DFT results

Within r2SCAN meta-GGA, Y3MnO6 [Cmc21, no. 36] is found to have a largest spin moment on one atom of 3.650 μB.

Within PBE+U, Ca2LaFeO6 [R-3, no. 148] (-3.6% (0001) biaxial strain) is found to have a largest spin moment on one atom of 3.074 μB.

Co2Si [Fm-3m, no. 225] (FM state) was studied in DFT (PBE), where its largest spin moment on one atom equals 0.257 μB.

Within DFT (PBE), Fe4MnC2As [I4/mcm, no. 140] is found to have a largest spin moment on one atom of 1.850 μB.

Within DFT-LDA, ZnNiO2 [R-3m] is found to have a largest spin moment on one atom of 1.461 μB.

Ca2Cr2O5 [Pbam] was studied in r2SCAN meta-GGA (remark: not the ground state; doubtful), where its largest spin moment on one atom equals 2.291 μB.

Within DFT (PBE), Bi2FeAlO6 [R3, no. 146] (-1.2% [1-100] uniaxial strain) (remark: not the ground state) is found to have a largest spin moment on one atom of 3.930 μB, an energy relative to the unstrained cell of 0.716 meV/atom and a uniaxial stress, positive in tension of -1.586 GPa.

Within PBE+U, SrP2V2O8 [R-3, no. 148] is found to have a largest spin moment on one atom of 2.610 μB.

Within r2SCAN meta-GGA, CuNiAlF6 [P321] is found to have a largest spin moment on one atom of 1.710 μB.

Within PBE+U, AgCdFeF6 [P321] is found to have a largest spin moment on one atom of 4.430 μB.

AgMnMoO4 [Imma] was studied in PBE+U, where its largest spin moment on one atom equals 4.600 μB.

Within revTPSS, BaFe2P2O8 [P-1, no. 2] is found to have a largest spin moment on one atom of 3.573 μB. In experiments on BaFe2P2O8 (R-3), the ordered moment is 5 μB (for Fe, powder neutron diffraction).

Within LDA (VWN), Ce2YScO6 [P3m1] (at 8 GPa) is found to have a largest spin moment on one atom of 0.843 μB.

NaAgNi2O3 [P212121, no. 19] was studied in r2SCAN meta-GGA, where its largest spin moment on one atom equals 1.580 μB.

westerveldite (FeAs) was studied in r2SCAN meta-GGA, where its largest spin moment on one atom equals 1.893 μB. In experiments on it, the ordered moment is 0.51 μB (MnP type, for Fe, double-helix order).

GdAuIn4 [Cmcm, no. 63] was studied in PBE+U, where its largest spin moment on one atom equals 6.970 μB.